Computed values

HSE predicts that Zn₃TeSe₂ (Cc) has a calculated min. direct gap of 2.21 eV and a calculated fundamental gap including spin–orbit effects of 2.02 eV. HSE gives chalcopyrite cadmium silicon arsenide (I-42d) a calculated min. direct gap of 1.51 eV and a calculated fundamental gap including spin–orbit effects of 1.47 eV. In experiments on it, the band gap is 1.55 eV and the band gap is 1.6 eV. HSE predicts that K₂Ca(SeO₃)₂ (R-3m) has a calculated min. direct gap of 5.85 eV and a calculated fundamental gap including spin–orbit effects of 5.79 eV. HSE predicts that Cu₂SiS₃ (Cmc2₁) has a calculated min. direct gap of 2.63 eV. In the lab, Cu2SiS3 (Cc) shows a band gap of 2.56 eV (powder). HSE gives Tl₃In₅Se₈ (P422) a calculated min. direct gap of 0.98 eV and a calculated fundamental gap including spin–orbit effects of 0.82 eV. r²SCAN gives BaBi₂O₄ (C2/m) a calculated min. direct gap of 3.21 eV. HSE gives rooseveltite (bismuth(III) arsenate) a calculated min. direct gap of 4.95 eV and a calculated fundamental gap including spin–orbit effects of 4.31 eV. HSE gives double perovskite tricalcium tungstate a calculated min. direct gap of 4.90 eV and a calculated fundamental gap including spin–orbit effects of 4.64 eV. In the lab, it shows a band gap of 3.6 eV (powder, diffuse reflectance). HSE predicts that InGa2N3 (Cmc21) has a calculated min. direct gap of 2.20 eV and a calculated fundamental gap including spin–orbit effects of 2.20 eV. r²SCAN gives SrMgO₂ (P3₁21) a calculated min. direct gap of 4.01 eV. HSE gives Ba2GeTe2Se2 (P21/m) a calculated min. direct gap of 1.57 eV and a calculated fundamental gap including spin–orbit effects of 1.41 eV. HSE gives Zn2GeS4 (I-42m) a calculated min. direct gap of 3.62 eV and a calculated fundamental gap including spin–orbit effects of 3.60 eV. HSE predicts that Zn₂SnSiN₄ (Pmn2₁) has a calculated min. direct gap of 2.56 eV. r²SCAN gives CuCdAlTe₃ (Cm) a calculated min. direct gap of 0.95 eV. r²SCAN gives baddeleyite-type scandium oxyfluoride a calculated min. direct gap of 5.17 eV. HSE predicts that ZnInAsTe (R3m) has a calculated min. direct gap of 0.94 eV. HSE gives MgGa₂SnN₄ (Pmn2₁) a calculated min. direct gap of 2.61 eV. HSE gives SrZnO2 (Pnma) a calculated min. direct gap of 3.85 eV and a calculated fundamental gap including spin–orbit effects of 3.85 eV. Experiment gives SrZnO2 (Pnma) a band gap of 3.95 eV (nanostructure, optical absorption edge). r²SCAN gives CuScSe2 (C2/m) a calculated min. direct gap of 0.96 eV. HSE predicts that CaBe₂As₂ (P-3m1) has a calculated min. direct gap of 2.10 eV and a calculated fundamental gap including spin–orbit effects of 1.14 eV. HSE predicts that ZnAlAsS (R3m) has a calculated min. direct gap of 2.27 eV. HSE predicts that Sr₂PdO₃ (Immm) has a calculated min. direct gap of 2.29 eV. HSE gives double perovskite strontium yttrium tantalate a calculated min. direct gap of 5.53 eV and a calculated fundamental gap including spin–orbit effects of 5.46 eV. Measurements on Sr2YTaO6 (P21/c) find a band gap of 4.7 eV (powder, diffuse reflectance). HSE gives yttrium pyrogermanate (Y₂Ge₂O₇) (P4₃2₁2) a calculated min. direct gap of 5.83 eV and a calculated fundamental gap including spin–orbit effects of 5.82 eV.